DFT (PBE) predicts that orthorhombic HfZrN2 in Pmmn, No. 59 has a calculated band gap of 0.00 eV.
DFT (PBEsol) gives a neutral vacancy on the O sublattice (V_{O}) (site 4 of 6) in orthorhombic Hf3NbO8 in Pmm2, No. 25 (24 atoms per supercell) (remark: doubtful) a density of states within about 0.4 eV of the Fermi level of 0.217 states/eV per atom.
MACE-MPA-0 (machine-learned potential) predicts that the (110) surface of Ti2CoAl3 in P4mm (4.1 Å film) has a surface energy of 1.57 J/m2.
DFT (PBE) predicts that a sheet of orthorhombic Sb2S3 in Pnma, No. 62 (3L) has an ionization potential of 5.54 eV.
r²SCAN+D3(BJ) predicts that Sr in Fm-3m has a shear modulus (Hill average) of 5.72 GPa, a Young's modulus (Hill average) of 14.90 GPa, an elastic constant C11 of 15.39 GPa, an elastic constant C12 of 11.14 GPa, an elastic constant C44 of 10.82 GPa and a Poisson's ratio (Hill average) of 0.302. When Sr (Fm-3m) is measured, the shear modulus is 6.2 GPa (α (fcc)), the Young's modulus is 15.69 GPa (polycrystal, 298 K), the C11 is 14.7 GPa (single crystal, 298 K), the C12 is 9.9 GPa (single crystal, 298 K), the C44 is 9.9 GPa (from measured phonon spectra) and the Poisson's ratio is 0.28 (fcc, polycrystal).
MEAM (force field) predicts that monoclinic CoCu2 in C2/m, No. 12 has a bulk modulus of 173 GPa.
RPBE+U gives the (11-20) surface of 9R-ZnS in R3m (7.7 Å film) an ionization potential of 6.36 eV. Experiment gives ZnS (phase not stated) an ionisation energy of 7.6 eV.
DFT (PBEsol) predicts that the hexagonal BaPtSb (11-20) surface in P-6m2, No. 187 (9.1 Å thick film) has a work function of 3.53 eV.
DFT (PBEsol) gives the (100) surface of Nb2Mo3 in C2/m (13.0 Å film) a density of states within about 0.2 eV of the Fermi level of 0.724 states/eV per atom.
DFT-LDA gives luzonite-type InGa3P4 a calculated band gap of 1.06 eV.
r2SCAN meta-GGA predicts that a neutral vacancy on the Al sublattice (V_{Al}) in fluorite-type Al2Cu in Fm-3m, No. 225 (48 atoms per supercell) (remark: doubtful) has a density of states within about 0.4 eV of the Fermi level of 0.326 states/eV per atom.
DFT (PBEsol) gives the (101) surface of RuSn2 in I4/mcm (8.5 Å film) a surface energy of 1.13 J/m2.